TaWCo6 (P4/mmm), +1.6% biaxial strain in the (001) plane
functional: DFT (r2SCAN)
density of states N(E) averaged over approximately E<sub>F</sub> ± 0.2 eV: 0.878 states/eV per atom
E(ε) − E(0): 7.742 meV/atom
average of the two in-plane principal stresses (tension taken as positive): 6.759 GPa

AgAl3 (P4/mmm)
functional: DFT (PBE)
ΔH<sub>f</sub>: -0.01 eV per atom

cubic hafnium(IV) oxide (Fm-3m, #225)
functional: MACE-MPA-0+D3(BJ) (machine-learned potential)
polycrystalline longitudinal elastic wave velocity v<sub>l</sub>: 6.185 km/s
polycrystalline shear wave velocity: 3.287 km/s
elastic-constant Debye temperature T<sub>D</sub>: 495.9 K
experiment: HfO2 (P21/c): Debye temperature = 484 K (polycrystal, from elastic constants, from sonic-resonance elastic moduli)

face-centered cubic copper
functional: EAM (force field)
bulk modulus B<sub>0</sub>: 139 GPa
experiment: bulk modulus = 133 GPa (fcc)

Sr<sub>2</sub>TiSnO<sub>6</sub> (I4/m, #87), +2% uniaxial deformation along [001]
functional: hybrid DFT (HSE06)
calculated band gap: 4.30 eV

ordered Sn<sub>0.1</sub>Si<sub>0.4</sub>Ge<sub>0.5</sub> (I-4m2, #119), under biaxial strain of +1.5% in the (001) plane
functional: DFT (PBE)
perpendicular strain ε<sub>⊥</sub> along the (001) normal: -1.094 %

AlBN<sub>2</sub> (P-4m2, #115), under biaxial strain of +1% in the (100) plane
functional: DFT (PBE)
E(ε) − E(0): 3.125 meV/atom
average of the two in-plane principal stresses (tension taken as positive): 6.258 GPa

Sc<sub>2</sub>SiGeO<sub>7</sub> (Cm, #8)
functional: DFT (PBEsol)
mean atomic volume: 11.9 A^3/atom